Computed values

Ba2ScBiN6 (P4/mmm) by PBEsol => mean atomic volume 15.8 A^3/atom
triclinic C<sub>12</sub>H<sub>10</sub>Cl<sub>2</sub>HgN<sub>2</sub>O<sub>4</sub> (P-1) by rVV10 => mean atomic volume 11.1 A^3/atom [experiment: volume = 11.63 Å³/atom (298 K, diffraction)]
Al6PAs5 (R3) by PET-MAD-S 1.6 (machine-learned potential) => mean atomic volume 22.5 A^3/atom
orthorhombic Ru<sub>3</sub>Ni (Pmm2), -1.5% biaxial strain in the (001) plane by r²SCAN => mean atomic volume 12.7 A^3/atom
tetragonal Lu<sub>2</sub>ZnSi (P4/mmm) by PBEsol => mean atomic volume 19.5 A^3/atom
MnFe4Pt2Ni (Pm) by PBEsol (remark: doubtful: it relaxed to a cell whose proportions differ from the given one's by over 8%) => mean atomic volume 12.4 A^3/atom
rhombohedral SrFeSb<sub>2</sub>O<sub>6</sub> (R3) by PBEsol => mean atomic volume 14.5 A^3/atom
rhombohedral Zr<sub>2</sub>Mo<sub>3</sub>Ni (R-3m) by HSE06 => mean atomic volume 16.9 A^3/atom
AuAg2Sn4 (C2/m) by PET-OMat-S (machine-learned potential) => mean atomic volume 24.2 A^3/atom
tetragonal KNa<sub>2</sub>VO<sub>4</sub> (I-42m) by HSE06 => mean atomic volume 15.3 A^3/atom
ReAl (Pm-3m) by LDA => mean atomic volume 13.7 A^3/atom
orthorhombic SrCaTiO<sub>4</sub> (Cmcm) by PBEsol => mean atomic volume 12.9 A^3/atom
rhombohedral In<sub>5</sub>GaAlP<sub>7</sub> (R3m) by PBEsol => mean atomic volume 23.9 A^3/atom
rhombohedral SnSi<sub>8</sub>C (R3m), -1.6% uniaxial strain along [11-20] by PBEsol => mean atomic volume 19.0 A^3/atom
rhombohedral GeI<sub>3</sub> (R-3), at 8 GPa by HSE06+D3 => mean atomic volume 30.4 A^3/atom
Al6SbAs5 (R3) by LC-ωPBE => mean atomic volume 23.1 A^3/atom